First-principles data

According to DFT-r2SCAN, Hf$_{2}$AlN (No. 166) has a ΔE$_{f}$ of -1.10 eV atom⁻¹. At the DFT-r2SCAN level, MgCdZnTe2Se (C2) (remark: without LO-TO splitting) shows a maximum zone-center phonon frequency (no LO-TO splitting) of 292 cm⁻¹. According to DFT-PBEsol, Fe$_{2}$Ni$_{3}$Pt (No. 123) has a transverse sound velocity v$_{t}$ of the polycrystalline aggregate of 2.913 km/s and a Debye temperature from elastic wave velocities of 428.4 K. At the PBEsol+DMFT level, Ti$_{2}$CS (No. 160) shows a maximum long-time d-shell magnetic moment in the paramagnetic phase of 0.050 μB, a maximum instantaneous local moment of a d shell of 1.550 μB and a quasiparticle mass renormalization of 1.113. At the AM05 level, Sc$_{2}$AgAl (No. 123) shows a density of electronic states g(E) within roughly 0.2 eV on either side of the Fermi level of 0.704 states/eV per atom and a mean Fermi speed of 3.044 10⁵ m/s. At the DFT-r2SCAN level, In$_{4}$GaAs$_{5}$ (No. 82) shows a cell length a of 9.511 Å, a cell length c of 6.021 Å, a mass density of 5.509 g cm⁻³ and an average nearest-neighbor distance of 2.552 Å. At the DFT (LDA) level, In$_{5}$P$_{2}$AsSb$_{2}$ (No. 160) shows a calculated band-gap energy of 0.00 eV. At the HSEsol+SOC level, BaPtZnAl$_{2}$ (No. 107) shows a density of electronic states g(E) within roughly 0.2 eV on either side of the Fermi level of 0.573 states/eV per atom. According to SCAN+rVV10, AlBN$_{2}$ (No. 8) has an atomic volume of 8.6 Å³ per atom. According to DFT-r2SCAN, ZrV$_{4}$W (No. 216) (external pressure of 3 GPa) has a lowest zone-centre optic mode frequency (negative when imaginary) of 153.8 cm⁻¹. At the r2SCAN+rVV10 level, SrPb2O2Cl2 (C2/m) (remark: without LO-TO splitting) shows a maximum zone-center phonon frequency (no LO-TO splitting) of 425 cm⁻¹. According to DFT-r2SCAN, AuCoPd2As2 (P-4m2) has a calculated band-gap energy of 0.00 eV. At the LAK level, Ni$_{2}$AuGa (No. 225) shows a density of electronic states g(E) within roughly 0.2 eV on either side of the Fermi level of 0.581 states/eV per atom and a mean Fermi speed of 5.521 10⁵ m/s. According to HSE06+BSE, o-HfO$_{2}$ (No. 29) ((100)-plane biaxial strain: +2%, cell clamped out of plane) has an E$_{b}$ (lowest direct exciton) of 0.693 eV, an optical gap (lowest bright exciton) of 5.555 eV and an index of refraction n at a wavelength of 589 nm accounting for electron-hole attraction of 2.248. Experimentally, unstrained HfO2 (phase not stated) has a refractive index of 1.95 (infrared). At the DFT-HSE06 level, Mg$_{8}$Cu$_{2}$AlZn (No. 89) (-0.5% uniaxial deformation along [001]) shows a density of electronic states g(E) within roughly 0.4 eV on either side of the Fermi level of 0.317 states/eV per atom. At the PET-MAD-S 1.6 (machine-learned potential) level, Rh$_{2}$CuSi (No. 225) shows a lowest zone-centre optic mode frequency (negative when imaginary) of 189.0 cm⁻¹. At the vdW-DF2 level, PbCl$_{2}$ (No. 11) (under biaxial strain of +1.5% in the (100) plane) shows a calculated direct band gap of 3.522 eV. As measured, PbCl2 (Pnma) has a band gap of 4.86 eV (probably a direct gap, at an unstated temperature, from optical spectra, on microcrystals embedded in NaCl). According to DFT (LDA), SiC (No. 187) (-2% uniaxial deformation along [0001]) has an atomic volume of 12.8 Å³ per atom. As measured, unstrained SiC (R3m) has a volume of 10.36 Å³/atom (diffraction). At the DFT-PBEsol level, BaAg$_{2}$Ga$_{3}$ (No. 191) shows a lowest zone-centre optic mode frequency (negative when imaginary) of 59.16 cm⁻¹, a phonon-limited basal-plane resistivity at 300 K of 24.75 μΩ·cm, a phonon resistivity ρ$_{ph}$ parallel to c at T = 300 K of 17.98 μΩ·cm, an electron-phonon coupling parameter of 0.655 and an electron mean free path λ (300 K) of 6.340 nm. According to DFT-HSE06, RbAgH$_{3}$ (No. 139) has a c$_{13}$ of 8.11 GPa, a c$_{33}$ of 25.41 GPa, a c$_{44}$ of 11.58 GPa, a Poisson's ratio from the Hill-averaged bulk and shear moduli of 0.196, a polycrystalline longitudinal sound velocity of 2.550 km/s and a transverse sound velocity v$_{t}$ of the polycrystalline aggregate of 1.568 km/s. According to rMS-RPBEl, orthorhombic YAlO$_{3}$ (+1.2% uniaxial deformation along [100]) has an atomic volume of 10.5 Å³ per atom. In the lab, unstrained YAlO3 (P63/mmc) shows a volume of 12.34 Å³/atom (diffraction). At the LAK level, Hf$_{4}$GeC$_{2}$P (No. 187) shows a ΔE$_{f}$ of -1.00 eV atom⁻¹. According to rigid-ion Morse (force field), Sr$_{4}$SiGeO$_{8}$ (No. 22) (under +0.75% shear between [100] and [001]) has a strain energy per atom of 0.072 meV/atom and a shear stress of 0.193 GPa. According to DFT (LDA), CuAg$_{2}$C$_{3}$N$_{3}$S$_{3}$ (No. 8) (under biaxial strain of +2.4% in the (001) plane) has an atomic volume of 19.7 Å³ per atom.